Q: What does LDA give for NiAs-type AlP [P6_3/mmc] ((0001) biaxial strain, ε = -0.5%)?
A: The cell volume per atom is 16 Å³ per atom.

When unstrained Se (P3121) is measured, the volume is 27.26 Å³/atom (diffraction).
Task: estimate the PBEsol+D3(BJ) result for gray selenium (Se) ((10-10) biaxial strain, ε = +0.8%).
Answer: cell volume per atom 22 Å³ per atom

Task: estimate the optB88-vdW result for KNbCl6 (potassium niobium chloride) [F-43m].
Answer: cell volume per atom 29 Å³ per atom

Q: What does PBEsol give for ordered Ta0.75Nb0.25C [Cmmm] ((001) biaxial strain, ε = +2%)?
A: The cell volume per atom is 11 Å³ per atom.